DFT-r2SCAN predicts that orthorhombic ordered PbZr0.5Hf0.5O3 (space group #25) (+2% biaxial strain in the (001) plane) has a calculated minimum vertical band gap of 2.729 eV.

DFT-PBEsol predicts that a sheet of InI (+0.8% biaxial strain in its plane) has a calculated minimum vertical band gap of 1.911 eV.

RPBE predicts that monoclinic YNbO4 (space group #13) (-2% biaxial strain in the (010) plane) has a calculated minimum vertical band gap of 3.624 eV. When unstrained YNbO4 (C2/c) is measured, the optical gap is 4.1 eV (absorbance spectrum).

DFT-r2SCAN gives Ga5PAs4 (space group R3m) (+1.5% biaxial strain in the (0001) plane, other dimensions held) a calculated minimum vertical band gap of 0.885 eV. Measurements on unstrained GaP0.2As0.8 (alloy, F-43m) find a band gap of 1.65 eV (300 K, direct, electroreflectance).

GW (G0W0@LDA) predicts that cubic perovskite LiTaO3 has a calculated minimum vertical band gap of 4.748 eV. Experiment gives LiTaO3 (R3c) a smallest direct gap of 4.9 eV (298 K).

HSE06@PBE gives monoclinic Ga2AlPAs2 (space group #8) (-1% biaxial strain in the (001) plane) a calculated minimum vertical band gap of 2.203 eV.

GLLB-SC predicts that trigonal PbZn5SeTe5 (space group #156) has a calculated minimum vertical band gap of 0.765 eV.

DFT-HSE06 gives orthorhombic ordered Zr0.25Hf0.5Ti0.25S2 (space group #21) (+3% uniaxial strain along [001]) a calculated minimum vertical band gap of 0.905 eV.

DFT-PBE predicts that Ge3Si7 (space group Cm) (+2.4% uniaxial strain along [100]) has a calculated minimum vertical band gap of 0.532 eV.

HSE06@PBE gives Mg3ZnO4 (space group Pmm2) a calculated minimum vertical band gap of 4.481 eV.

DFT-HSE06 predicts that a 2D sheet of TaOBrI has a calculated minimum vertical band gap of 1.981 eV.

HSE06@PBE predicts that hexagonal Zr3Si3N8 (space group #174) has a calculated minimum vertical band gap of 3.290 eV.

GW (G0W0@PBE) gives wurtzite ZnSe (space group #186) (+1.5% biaxial strain in the (0001) plane) a calculated minimum vertical band gap of 2.335 eV. Experiment gives unstrained ZnSe (wurtzite, P63mc) a band gap of 2.83 eV.

DFT-PBEsol gives stishovite (SiO2) (remark: doubtful) a calculated minimum vertical band gap of 5.318 eV. When SiO2 (P42/mnm) is measured, the optical gap is 8.75 eV (single crystal, 290 K, optical absorption threshold).

DFT-HSE06 gives orthorhombic ordered Cd0.5Hg0.5S0.5Se0.5 (space group #25) (+1.2% biaxial strain in the (001) plane) a calculated minimum vertical band gap of 0.857 eV.

HSE06@PBE predicts that trigonal ordered AlP0.25As0.375Sb0.375 (space group #156) (+2.4% uniaxial strain along [0001], other dimensions held) has a calculated minimum vertical band gap of 0.891 eV.

PBEsol+D3(BJ) gives tetragonal SrAgSeBr (space group #129) a calculated minimum vertical band gap of 0.959 eV.

DFT (LDA) gives trigonal HfZr2S5Se (space group #156) a calculated minimum vertical band gap of 0.937 eV.

DFT-r2SCAN predicts that InGaAl2O6 (space group R3) has a calculated minimum vertical band gap of 4.191 eV.

AM05 gives ordered inverse spinel Mg2TiO4 (-1.5% biaxial strain in the (001) plane) a calculated minimum vertical band gap of 3.496 eV.

GFN1-xTB (tight binding) gives rhombohedral GeSi6C7 (space group #160) a calculated minimum vertical band gap of 3.000 eV.

DFT-PBE predicts that trigonal Cd2HgS2Se (space group #156) (-0.8% biaxial strain in the (0001) plane) (remark: doubtful: the gap is so narrow that the bands may be crossed or inverted) has a calculated minimum vertical band gap of 0.023 eV.

r²SCAN+D3(BJ) predicts that hexagonal InTe (space group #187) has a calculated minimum vertical band gap of 0.739 eV. In the lab, InTe (tetragonal TlSe-type, I4/mcm) shows a band gap of 0.4 eV (77 K, scanning tunnelling spectroscopy).

PBE+D3(BJ) gives wurtzite AlSb (space group P63mc) a calculated minimum vertical band gap of 1.050 eV. Experimentally, AlSb (zincblende, F-43m) has a smallest direct gap of 2.39 eV (0 K).

PBE0 gives rhombohedral Cd6SSe5 (space group #146) a calculated minimum vertical band gap of 2.354 eV.

HSE06@PBE predicts that orthorhombic AgBiF4 (space group #65) has a calculated minimum vertical band gap of 3.438 eV.

optB86b-vdW predicts that monoclinic ordered Si0.5Ge2.5N4 (space group #6) has a calculated minimum vertical band gap of 2.159 eV.

DFT (LDA) gives a 2D sheet of SnI2 a calculated minimum vertical band gap of 2.418 eV.

DFT-PBEsol predicts that rhombohedral PbHfO2F2 (space group #160) has a calculated minimum vertical band gap of 3.491 eV.

HSE06@PBE predicts that orthorhombic Ta2O5 (space group #65) has a calculated minimum vertical band gap of 4.518 eV. Measurements on Ta2O5 (Amm2) find a band gap of 4.0 eV (powder, diffuse reflectance).

DFT (LDA) predicts that rhombohedral As3InS3Se3 (space group #160) has a calculated minimum vertical band gap of 0.229 eV.

DFT-HSE06 gives monoclinic ordered Sb2Te0.75Se2.25 (space group #6) (-0.5% uniaxial strain along [010]) a calculated minimum vertical band gap of 0.929 eV.